Computed values

crystal & space group & theory & remark & result & expt. \\
\hline
Cr$_2$O$_{11}$Si$_4$ & No. 146 & r2SCAN+U & - & highest magnetic moment on any atom 2.40 μ_B; magnetization 0.00 T; energy gain of the FM state over the most stable alternative spin configuration -120 meV per magnetic atom & - \\
cerium copper selenide CeCuSe$_2$ & No. 14 & r²SCAN & - & highest magnetic moment on any atom 1.00 μ_B; magnetization 0.13 T; energy gain of the FM state over the most stable alternative spin configuration 0.0 meV per magnetic atom & - \\
Li2NiF4 & Imma & r2SCAN+U & - & highest magnetic moment on any atom 1.74 μ_B; magnetization 0.00 T; energy gain of the FM state over the most stable alternative spin configuration -1 meV per magnetic atom & - \\
CuFHO & No. 4 & r²SCAN & - & highest magnetic moment on any atom 0.67 μ_B; magnetization 0.00 T; energy gain of the FM state over the most stable alternative spin configuration -40 meV per magnetic atom & - \\
FeO$_4$V-IV & - & r²SCAN & - & highest magnetic moment on any atom 3.74 μ_B; magnetization 0.00 T; energy gain of the FM state over the most stable alternative spin configuration -49 meV per magnetic atom & FeO4V (P-1): ordered moment 4.51 μB (for Fe, the largest of three sites, along the ellipse's major axis, at 2 K, by neutron diffraction) \\
manganese oxide MnO$_2$ & No. 59 & r2SCAN+rVV10 & - & highest magnetic moment on any atom 2.23 μ_B; magnetization 0.00 T; energy gain of the FM state over the most stable alternative spin configuration -46 meV per magnetic atom & MnO2 (rutile, P42/mnm): ordered moment 2.34 μB (for Mn, neutron scattering) \\
Mg2Mn2AsBr5 & R-3m, No. 166 & r2SCAN+U+rVV10 & - & highest magnetic moment on any atom 4.51 μ_B; magnetization 0.00 T; energy gain of the FM state over the most stable alternative spin configuration -173 meV per magnetic atom & - \\
Yb2U7O3N6 & I4/mmm & r²SCAN & the magnetic order is undecided & highest magnetic moment on any atom 1.65 μ_B; magnetization 0.00 T; unsigned degree of spin polarisation at E$_F$ 0.0 %; energy gain of the FM state over the most stable alternative spin configuration -2 meV per magnetic atom & - \\
bismuth nickel oxide BiNiO$_3$ & No. 6 & r2SCAN+U & - & highest magnetic moment on any atom 1.67 μ_B; magnetization 0.00 T; energy gain of the FM state over the most stable alternative spin configuration -107 meV per magnetic atom & BiNiO3 (P-1): ordered moment 1.76 μB (for Ni, 5 K, neutron powder diffraction) \\
C$_6$CuFeK$_2$N$_6$ & No. 2 & r²SCAN & the magnetic order is undecided & highest magnetic moment on any atom 0.70 μ_B; magnetization 0.05 T; energy gain of the FM state over the most stable alternative spin configuration 0.0 meV per magnetic atom & - \\
D023 MnPd$_3$ & No. 139 & r²SCAN & - & highest magnetic moment on any atom 4.20 μ_B; magnetization 0.00 T; unsigned degree of spin polarisation at E$_F$ 0.0 %; energy gain of the FM state over the most stable alternative spin configuration -35 meV per magnetic atom & ordered moment 4.1 μB (long-period Cu3Au-type superlattice, powder, for Mn, neutron diffraction) \\
CNiO$_5$Rb$_3$ & No. 2 & r2SCAN+U & - & highest magnetic moment on any atom 0.81 μ_B; magnetization 0.00 T; energy gain of the FM state over the most stable alternative spin configuration -2 meV per magnetic atom & - \\
vanadium oxide V$_2$O$_3$ & No. 73 & r2SCANh & - & highest magnetic moment on any atom 1.55 μ_B; magnetization 0.45 T; energy gain of the FM state over the most stable alternative spin configuration -7 meV per magnetic atom & V2O3 (phase not stated): ordered moment 1.2 μB (for V, antiferromagnetic phase) \\
Rb3Mn2Pd2F12 & Pmm2 & r2SCAN+U & - & highest magnetic moment on any atom 4.17 μ_B; magnetization 0.00 T; energy gain of the FM state over the most stable alternative spin configuration -103.4 meV per magnetic atom & - \\
MnO & P63/mmc & r2SCAN+U & - & highest magnetic moment on any atom 4.23 μ_B; magnetization 0.00 T; energy gain of the FM state over the most stable alternative spin configuration -99 meV per magnetic atom & MnO (rocksalt with rhombohedral distortion below the Neel temperature, Fm-3m): ordered moment 4.892 μB (for Mn) \\
silver magnesium vanadium fluoride AgMgVF$_6$ & No. 74 & GGA-PBE & - & highest magnetic moment on any atom 1.50 μ_B; magnetization 0.16 T; unsigned degree of spin polarisation at E$_F$ 100 %; energy gain of the FM state over the most stable alternative spin configuration 0.0 meV per magnetic atom & - \\
beta-Cu$_3$O$_8$V$_2$ & - & r²SCAN & - & highest magnetic moment on any atom 0.65 μ_B; magnetization 0.00 T; energy gain of the FM state over the most stable alternative spin configuration -14 meV per magnetic atom & - \\
barium neodymium chromium oxide BaNdCr$_2$O$_6$ & No. 123 & GGA-PBE & 4f moments left out & highest magnetic moment on any atom 1.84 μ_B; magnetization 0.00 T; unsigned degree of spin polarisation at E$_F$ 0.0 %; energy gain of the FM state over the most stable alternative spin configuration -99 meV per magnetic atom & - \\
CaVO3 & P21/c & r2SCAN+U & - & highest magnetic moment on any atom 0.84 μ_B; magnetization 0.22 T; energy gain of the FM state over the most stable alternative spin configuration 7.2 meV per magnetic atom & - \\
titanium vanadium fluoride TiVF$_6$ & No. 148 & r2SCAN+U & - & highest magnetic moment on any atom 2.11 μ_B; magnetization 0.32 T; energy gain of the FM state over the most stable alternative spin configuration 8.5 meV per magnetic atom & - \\
titanium fluoride Ti$_4$F$_9$ & No. 221 & r2SCAN+U & the magnetic order is undecided & highest magnetic moment on any atom 1.46 μ_B; magnetization 0.58 T; unsigned degree of spin polarisation at E$_F$ 100 %; energy gain of the FM state over the most stable alternative spin configuration 2 meV per magnetic atom & - \\
tungsten manganese iron boride W$_4$MnFeB$_4$ & No. 83 & r²SCAN & - & highest magnetic moment on any atom 2.45 μ_B; magnetization 0.00 T; unsigned degree of spin polarisation at E$_F$ 0.0 %; energy gain of the FM state over the most stable alternative spin configuration -73 meV per magnetic atom & - \\
H$_3$MnO$_3$ & No. 1 & r2SCAN+rVV10 & - & highest magnetic moment on any atom 3.36 μ_B; magnetization 0.90 T; unsigned degree of spin polarisation at E$_F$ 100 % & - \\
cubic perovskite CoO$_3$Sr & No. 221 & r²SCAN & - & highest magnetic moment on any atom 2.28 μ_B; magnetization 0.64 T; unsigned degree of spin polarisation at E$_F$ 62 %; energy gain of the FM state over the most stable alternative spin configuration 35 meV per magnetic atom & ordered moment 2.1 μB (cubic perovskite, polycrystal, for Co, electrochemical synthesis), net moment 0.5 μB/atom (on a bulk sample) \\
zirconium titanium cobalt antimonide ZrTi$_4$CoSb$_2$ & No. 140 & r²SCAN & - & highest magnetic moment on any atom 0.98 μ_B; magnetization 0.24 T; unsigned degree of spin polarisation at E$_F$ 21 %; energy gain of the FM state over the most stable alternative spin configuration 26.6 meV per magnetic atom & - \\
chromium vanadium oxide CrVO$_5$ & No. 85 & r2SCAN+U & - & highest magnetic moment on any atom 0.78 μ_B; magnetization 0.00 T; energy gain of the FM state over the most stable alternative spin configuration -8 meV per magnetic atom & - \\
thallium nickel manganese chloride Tl$_3$Ni$_2$MnCl$_9$ & No. 166 & r2SCAN+U+rVV10 & - & highest magnetic moment on any atom 4.44 μ_B; magnetization 0.00 T; energy gain of the FM state over the most stable alternative spin configuration -52 meV per magnetic atom & - \\
cobalt indium selenide Co$_2$InSe$_4$ & No. 111 & r²SCAN & - & highest magnetic moment on any atom 2.25 μ_B; magnetization 0.00 T; unsigned degree of spin polarisation at E$_F$ 0.0 %; energy gain of the FM state over the most stable alternative spin configuration -174 meV per magnetic atom & - \\
NO$_4$PV$_2$ & No. 9 & r2SCAN+rVV10 & - & highest magnetic moment on any atom 1.37 μ_B; magnetization 0.00 T; energy gain of the FM state over the most stable alternative spin configuration -64.2 meV per magnetic atom & - \\
KLaRu2O6 & Imm2 & r²SCAN & - & highest magnetic moment on any atom 1.10 μ_B; magnetization 0.38 T; unsigned degree of spin polarisation at E$_F$ 100 %; energy gain of the FM state over the most stable alternative spin configuration 74 meV per magnetic atom & - \\
YMgCo2Ni2 & Imm2 & r²SCAN & - & highest magnetic moment on any atom 1.64 μ_B; magnetization 0.46 T; unsigned degree of spin polarisation at E$_F$ 15 %; energy gain of the FM state over the most stable alternative spin configuration 32 meV per magnetic atom & - \\
Cu$_2$Fe$_2$O$_5$Se$_2$Sr$_3$ & No. 139 & r²SCAN & - & highest magnetic moment on any atom 3.59 μ_B; magnetization 0.00 T; energy gain of the FM state over the most stable alternative spin configuration -367 meV per magnetic atom & ordered moment 3.6 μB (for Fe, 2 K, neutron powder diffraction) \\